DFT results

SOGGA run on Cd3SeTe2 (space group P63mc) finished: mean atomic volume = 31.8 A^3/atom
PET-OMAD-S (machine-learned potential) run on CdZn3Se4 (space group R3m), +2.4% biaxial strain in the (11-20) plane finished: mean atomic volume = 24.4 A^3/atom
r2SCAN+D4 run on Bi2Te2Se (space group C2/m) finished: mean atomic volume = 33.3 A^3/atom
r2SCAN+rVV10 run on potassium mercury tin selenide K2HgSnSe4 (space group I-42m) finished: calculated bandgap energy = 1.92 eV [expt.: K2HgSnSe4 (tetragonal): band gap = 2.01 eV]
HSE06 run on InAlP2 (space group P-4m2), at 1.5 GPa finished: a-axis length = 3.993 Å, unit-cell edge length c = 11.31 Å, D_calc = 3.752 g/cm3, mean nearest-neighbour (NN) spacing = 2.428 Å, shortest center-to-vertex distance in the In coordination polyhedron = 2.511 Å, d_max from In to its first coordination shell = 2.520 Å
SevenNet-l3i5 (machine-learned potential) run on Zn3PtSn8 intermetallic (space group Pm-3m) finished: formation energy = -0.07 eV per atom
r2SCAN run on VTaGe4 (space group C2/m) finished: mean bond length between the Ta site and its 10 nearest neighbours = 2.760 Å
r2SCAN run on cesium silver bromide CsAgBr2 (space group P4/nmm) finished: mean atomic volume = 36.1 A^3/atom [expt.: CsAgBr2 (Cmcm): volume = 33.86 Å³/atom (diffraction)]